LDA run on monoclinic NiIrPt4Al8 (P2/m) (remark: doubtful: it includes the strain energy of another functional's geometry) finished: energy of formation = -1.0 eV/atom
HSE06 run on tetragonal Mg3SnSe4 (I-42m) finished: calculated smallest direct gap = 2.377 eV
r²SCAN-L run on tetragonal Zr2Nb2Ta4SiGe3 (I4mm), under uniaxial strain of +1.6% in the [001] direction finished: density of states within about 0.4 eV of the Fermi level = 0.426 states/eV per atom
PBEsol run on hexagonal Pt6In2SnSb (P-6m2) finished: calculated band gap = 0.0 eV
HSE06+D3 run on monoclinic C4O2S4 (P2_1/c), at p = 0.5 GPa finished: volume = 17 Å³/atom; vs measured: C4O2S4 (P21/c) at ambient pressure: volume = 17.27 Å³/atom (293 K, diffraction)
CHGNet 0.3.0 (machine-learned potential) run on orthorhombic Ba3Ni2O5 (Immm) finished: volume = 17 Å³/atom
PET-MAD-S 1.6 (machine-learned potential) run on HfPd2Cu (P4/mmm) finished: volume = 16 Å³/atom
WC run on Cr4AgHgSe8 (F-43m), spins parallel finished: net moment = 0.8 μB/atom
HSE06@PBE run on orthorhombic Mg3ZnO4 (Pmmm), (100) biaxial strain, ε = -1% finished: calculated smallest direct gap = 5.546 eV
HSE06 run on MoZn12 (Im-3) finished: density of states within about 0.4 eV of the Fermi level = 0.240 states/eV per atom
HSEsol+SOC run on triclinic C14H4S12 (P-1) finished: calculated smallest direct gap = 1.923 eV
r2SCAN run on trigonal PbBPO5 (lead borophosphate) (P3_121), ε_biax = +2.4% in the (10-10) plane, all other strains zero finished: calculated band gap = 4.8 eV